{"compound": "triclinic Y7CmSi8O28", "space_group": "No. 1", "method": "r²SCAN", "remark": "the magnetic order is undecided", "maximum on-site magnetic moment [Bohr magnetons]": 6.35, "μ_0M [T]": 0.14, "FM stabilisation energy against the most favourable competing order [meV per magnetic atom]": 0.0}
{"compound": "monoclinic rubidium titanium vanadium sulfide RbTiVS4", "space_group": "No. 8", "method": "HSE06", "calculated band gap E_g [eV]": 1.1}
{"compound": "monoclinic yttrium chromium oxide Y7Cr8O24", "space_group": "No. 6", "method": "r²SCAN", "remark": "the magnetic order is undecided", "net magnetization [μB per atom]": 0.0}
{"compound": "monoclinic As2O5 (arsenic pentoxide)", "space_group": "No. 14", "method": "r²SCAN", "volume [A^3/atom]": 11, "expt.": "As2O5 (P212121): volume 12.07 Å³/atom (diffraction)"}
{"compound": "hexagonal K2BaAuBO3", "space_group": "No. 194", "method": "r²SCAN", "net magnetization [μB per atom]": 0.0}
{"compound": "tetragonal Sr11Ge4N6", "space_group": "No. 125", "method": "r²SCAN", "modulus of rigidity [GPa]": 33, "elastic modulus [GPa]": 80}
{"compound": "monoclinic potassium tantalum tungsten sulfide KTaW5S12", "space_group": "No. 6", "method": "HSE06", "calculated band gap E_g [eV]": 2.2}
{"compound": "monoclinic lead zinc tin oxide PbZn8Sn3O16", "space_group": "No. 3", "method": "r²SCAN+rVV10", "formation energy [eV per atom]": -1.7}
{"compound": "orthorhombic radium hafnium nitride RaHfN2", "space_group": "No. 33", "method": "r²SCAN", "calculated density [g/cm^3]": 8.68, "energy relative to the most stable decomposition products [meV per atom]": 32, "cohesive energy [eV per atom]": 5.78}
{"compound": "triclinic MoGa6Al7Sb6As7O", "space_group": "No. 1", "method": "r²SCAN+rVV10", "remark": "the magnetic order is undecided", "net magnetization [μB per atom]": 0.1}
{"compound": "orthorhombic LaZn3Al2 intermetallic", "space_group": "No. 65", "method": "r²SCAN", "K_0 [GPa]": 81}
{"compound": "6H-Ba3NiRu2O9", "method": "r²SCAN", "maximum on-site magnetic moment [Bohr magnetons]": 1.72, "μ_0M [T]": 0.00, "FM stabilisation energy against the most favourable competing order [meV per magnetic atom]": -27}
{"compound": "orthorhombic cadmium zinc sulfide Cd2ZnS3", "space_group": "No. 36", "method": "r²SCAN+rVV10", "formation energy [eV per atom]": -0.8}
{"compound": "KPtO3", "space_group": "Pn-3", "method": "r²SCAN", "net magnetization [μB per atom]": 0.2}
{"compound": "monoclinic BaTi5O11 (barium pentatitanate)", "space_group": "No. 14", "method": "HSE06", "calculated minimum vertical gap between the valence and conduction bands [eV]": 4.38, "calculated energy gap including spin-orbit interaction [eV]": 4.38, "calculated density [g/cm^3]": 4.58, "energy relative to the most stable decomposition products [meV per atom]": 5, "expt.": "density 4.58 g/cm³ (monoclinic, X-ray density, X-ray diffraction)"}
{"compound": "CoNi12Ga2Sb", "space_group": "I4/mmm", "system": "(112) surface", "method": "r²SCAN", "surface energy [J/m²]": 2.1}
{"compound": "trigonal Nb3Te2I6", "space_group": "No. 156", "method": "r²SCAN+D4", "formation energy [eV per atom]": -0.6}
{"compound": "monoclinic PbV2O6 (lead metavanadate)", "space_group": "No. 12", "method": "r²SCAN", "calculated minimum vertical gap between the valence and conduction bands [eV]": 2.42, "expt.": "PbV2O6 (Pnma): band gap 2.6 eV"}
{"compound": "Cu4ZrTe4", "space_group": "I-42m", "method": "derived from a search for surface states (r²SCAN+rVV10)", "fraction of the bulk semilocal band gap retained at the surface [%]": 95}
{"compound": "Ti2Ta3Au2", "space_group": "I4/mmm", "method": "r²SCAN", "calculated density [g/cm^3]": 14.15, "energy relative to the most stable decomposition products [meV per atom]": 22, "cohesive energy [eV per atom]": 5.94, "DOS at E_F [per eV per atom]": 0.91}
{"compound": "Zr36Au17C18P", "space_group": "P-6m2", "method": "r²SCAN", "net magnetization [μB per atom]": 0.0}
{"compound": "orthorhombic antiperovskite Ba3GeO", "system": "(120) face", "method": "r²SCAN", "remark": "perhaps lowered by a distortion", "surface energy [J/m²]": 0.6}
{"compound": "orthorhombic FeSi (iron monosilicide)", "space_group": "No. 62", "method": "r²SCAN", "K_0 [GPa]": 159, "expt.": "FeSi (B20, P213): bulk modulus 176 GPa (single crystal, single-crystal X-ray diffraction)"}
{"compound": "cadmium tin phosphide chalcopyrite", "system": "(103) face", "method": "r²SCAN", "surface energy [J/m²]": 0.7}
{"compound": "tetragonal lead tungsten molybdenum oxide Pb2WMoO8", "space_group": "No. 82", "method": "r²SCAN+rVV10", "volume [A^3/atom]": 15}
{"compound": "orthorhombic zinc beryllium telluride ZnBeTe2", "space_group": "No. 33", "system": "(010) face", "method": "the study of adsorption in HSE06 (starting from r²SCAN's structures)", "ΔE_ads(CO) at the HSE06 level [eV]": -0.60}
{"compound": "orthorhombic YIn2(PO4)3", "space_group": "No. 74", "system": "(100) face", "method": "r²SCAN", "E_vac − E_VBM [eV]": 8.1}
{"compound": "hexagonal lanthanum tantalum selenide LaTa3Se6", "space_group": "No. 193", "method": "r²SCAN+rVV10", "K_0 [GPa]": 73}
{"compound": "rhombohedral GaTe (gallium telluride)", "space_group": "No. 160", "method": "r²SCAN+rVV10", "volume [A^3/atom]": 30, "expt.": "GaTe (C2/m): volume 29.94 Å³/atom (diffraction)"}
{"compound": "rhombohedral manganese iron germanide MnFe3Ge4", "space_group": "No. 146", "system": "(01-12) face, slab: large", "method": "RPBE", "RPBE ΔE_ads(*H) [eV]": -0.13, "RPBE ΔE_ads(*S) [eV]": -0.96, "DFT-RPBE ΔΔE_ads(H − S) [eV]": 0.83}
{"compound": "hexagonal tantalum nitride Ta5N6", "space_group": "No. 193", "system": "(11-21) face", "method": "r²SCAN", "surface energy [J/m²]": 2.3}
{"compound": "monoclinic thallium hafnium fluoride Tl2HfF6", "space_group": "No. 12", "method": "r²SCAN", "volume [A^3/atom]": 19}